Within r²SCAN+rVV10, Cs2MnS2 (Ibam) (remark: without LO-TO splitting) is found to have a highest zone-center phonon of 301 cm⁻¹.

ScBiS2 (C2/c) was studied in r²SCAN+rVV10 (remark: has imaginary modes; without LO-TO splitting), where its highest zone-center phonon equals 363 cm⁻¹.

grattarolaite (Fe3O7P) (R3m) was studied in r²SCAN+U (remark: without LO-TO splitting), where its highest zone-center phonon equals 1080 cm⁻¹.

ordered BaSe0.75S0.25 (Pmmm) was studied in r²SCAN+rVV10 (remark: without LO-TO splitting), where its highest zone-center phonon equals 188 cm⁻¹.

Within r²SCAN+rVV10, C16H14K2N6O5 (C2) (remark: without LO-TO splitting) is found to have a highest zone-center phonon of 3445 cm⁻¹.

RbScSe2O6 (P6_3mc) was studied in r²SCAN (remark: without LO-TO splitting), where its highest zone-center phonon equals 920 cm⁻¹.

Within r²SCAN, SrIr2P2 (P3221) (remark: without LO-TO splitting) is found to have a highest zone-center phonon of 491 cm⁻¹.

Within r²SCAN+U, Cr2ScYO6 (R3) (remark: without LO-TO splitting) is found to have a highest zone-center phonon of 693 cm⁻¹.

MgGeN2 (Cm) was studied in r²SCAN (remark: without LO-TO splitting), where its highest zone-center phonon equals 809 cm⁻¹.

PtCdF6 (R-3) was studied in r²SCAN (remark: without LO-TO splitting), where its highest zone-center phonon equals 613 cm⁻¹.

Within r²SCAN, LaInOSe2 (Aem2) (remark: has imaginary modes; without LO-TO splitting) is found to have a highest zone-center phonon of 457 cm⁻¹.

Within r²SCAN+U, AlFeF5 (Immm) (remark: has imaginary modes; without LO-TO splitting) is found to have a highest zone-center phonon of 709 cm⁻¹.

Within r²SCAN, CaNbO3 (Pnma) (remark: without LO-TO splitting) is found to have a highest zone-center phonon of 682 cm⁻¹.

Within r²SCAN+U, W2CrYO8 (P2/c) (remark: without LO-TO splitting) is found to have a highest zone-center phonon of 789 cm⁻¹.

Within r²SCAN+rVV10, SrAs2S4 (P1) (remark: without LO-TO splitting) is found to have a highest zone-center phonon of 414 cm⁻¹.

In experiments on CrLiO2 (R-3m), the highest zone-centre phonon is 589 cm⁻¹ (powder, Raman scattering at ambient conditions). layered CrLiO2 (R-3m) was studied in r²SCAN+U (remark: without LO-TO splitting), where its highest zone-center phonon equals 597 cm⁻¹.

In the lab, WPb2O5 (C2/m) shows a highest zone-centre phonon of 923 cm⁻¹ (powder, Raman and infrared spectroscopy). WPb2O5 (C2/m) was studied in r²SCAN (remark: without LO-TO splitting), where its highest zone-center phonon equals 946 cm⁻¹.

Within r²SCAN, Bi2MgTiO6 (R3) (remark: without LO-TO splitting) is found to have a highest zone-center phonon of 705 cm⁻¹.

Experiment gives MoZnO4 (P2/c) a highest zone-centre phonon of 878 cm⁻¹ (powder, FT-Raman). wolframite-type MoZnO4 was studied in r²SCAN (remark: without LO-TO splitting), where its highest zone-center phonon equals 879 cm⁻¹.

Sn5O6 (P2_1/c) was studied in r²SCAN+rVV10 (remark: without LO-TO splitting), where its highest zone-center phonon equals 718 cm⁻¹.

Experimentally, AlCuO2 (rhombohedral delafossite, R-3m) has a highest zone-centre phonon of 767.2 cm⁻¹ (Raman spectroscopy). Within r²SCAN, 2H-AlCuO2 (P6_3/mmc) (remark: without LO-TO splitting) is found to have a highest zone-center phonon of 862 cm⁻¹.

Within r²SCAN+rVV10, elpasolite Cs2NaLaBr6 (Fm-3m) (remark: has imaginary modes; without LO-TO splitting) is found to have a highest zone-center phonon of 193 cm⁻¹.

AgSbO3 (C2/m) was studied in r²SCAN (remark: without LO-TO splitting), where its highest zone-center phonon equals 653 cm⁻¹.

ordered Mg0.9375Zn0.0625O (P4/mmm) was studied in r²SCAN (remark: without LO-TO splitting), where its highest zone-center phonon equals 630 cm⁻¹.

Within r²SCAN+rVV10, In2SiTe (I-42d) (remark: without LO-TO splitting) is found to have a highest zone-center phonon of 361 cm⁻¹.

Within r²SCAN+rVV10, molybdomenite (PbSeO3) (remark: without LO-TO splitting) is found to have a highest zone-center phonon of 794 cm⁻¹.

Sr5B4TeO14 (P4/mnc) was studied in r²SCAN (remark: without LO-TO splitting), where its highest zone-center phonon equals 1481 cm⁻¹.

Within r²SCAN+U, MnZnO2 (I-42d) (remark: without LO-TO splitting) is found to have a highest zone-center phonon of 530 cm⁻¹.

Within r²SCAN, LaMoN3 (Ama2) (remark: has imaginary modes; without LO-TO splitting) is found to have a highest zone-center phonon of 927 cm⁻¹.

Within r²SCAN, La2NHTe (I-4m2) (remark: without LO-TO splitting) is found to have a highest zone-center phonon of 1002 cm⁻¹.

MnBiSbO6 (P-31c) was studied in r²SCAN+U (remark: without LO-TO splitting), where its highest zone-center phonon equals 690 cm⁻¹.

GeOSe (P2_1/c) was studied in r²SCAN+rVV10 (remark: without LO-TO splitting), where its highest zone-center phonon equals 881 cm⁻¹.